First-principles data

We ran HSE06 hybrid DFT on Ba$_{5}$B$_{3}$O$_{9}$CN (C222$_{1}$) and found that its calculated smallest valence-to-conduction band separation at the same k-point is 5.07 eV and its bandgap calculated with spin–orbit coupling (SOC) is 5.06 eV.

We ran r2SCANh on Zn$_{2}$OS (I$\bar{4}$2d) and found that its calculated smallest valence-to-conduction band separation at the same k-point is 2.44 eV, its ρ$_{calc}$ is 4.89 g/cm³ and its energy above the convex hull of competing phases is 69 meV/atom.

When Ca2Ti2O5Br2 (I4/mmm) is calculated with HSE06 hybrid DFT, the calculated smallest valence-to-conduction band separation at the same k-point is 3.75 eV and the bandgap calculated with spin–orbit coupling (SOC) is 3.58 eV.

When Ba2TiO4 (P21/c) is calculated with GGA-PBEsol, the calculated smallest valence-to-conduction band separation at the same k-point is 4.37 eV.

We ran HSE06 hybrid DFT on ThTaN$_{3}$ (thorium tantalum nitride) (Pnma) and found that its calculated smallest valence-to-conduction band separation at the same k-point is 1.53 eV and its bandgap calculated with spin–orbit coupling (SOC) is 1.43 eV.

We ran r2SCAN meta-GGA on CaSn4Te5 (I4/m) and found that its calculated smallest valence-to-conduction band separation at the same k-point is 0.86 eV.

When CsTaI$_{6}$ (cesium tantalum iodide) (C2/c) is calculated with HSE06 hybrid DFT, the calculated smallest valence-to-conduction band separation at the same k-point is 1.65 eV.

We ran r2SCAN0 on BaTe$_{2}$O$_{6}$ (Cmcm) and found that its calculated smallest valence-to-conduction band separation at the same k-point is 5.37 eV, its ρ$_{calc}$ is 6.25 g/cm³ and its energy above the convex hull of competing phases is -22 meV/atom.

We ran HSE06 hybrid DFT on Sr3SiO (Pnma) and found that its calculated smallest valence-to-conduction band separation at the same k-point is 0.76 eV, its bandgap calculated with spin–orbit coupling (SOC) is 0.76 eV, its ρ$_{calc}$ is 3.98 g/cm³ and its energy above the convex hull of competing phases is -13 meV/atom. In the lab, Sr3SiO (Pnma) shows a band gap of 0.84 eV (powder, diffuse reflectance) and an optical gap of 0.84 eV (from a Tauc plot for a direct gap, at room temperature, by diffuse reflectance, on a pressed powder).

We ran HSE06 hybrid DFT on MnTaO4 (P-1) and found that its calculated smallest valence-to-conduction band separation at the same k-point is 3.03 eV and its bandgap calculated with spin–orbit coupling (SOC) is 2.99 eV.

When Rb$_{2}$TaNiSe$_{4}$ (rubidium tantalum nickel selenide) (Fddd) is calculated with r2SCANh, the calculated smallest valence-to-conduction band separation at the same k-point is 1.97 eV, the bandgap calculated with spin–orbit coupling (SOC) is 1.96 eV, the ρ$_{calc}$ is 4.80 g/cm³ and the energy above the convex hull of competing phases is -14 meV/atom.

When GdAgSe2 (R-3m) is calculated with HSE06 hybrid DFT, the calculated smallest valence-to-conduction band separation at the same k-point is 2.47 eV and the bandgap calculated with spin–orbit coupling (SOC) is 2.35 eV.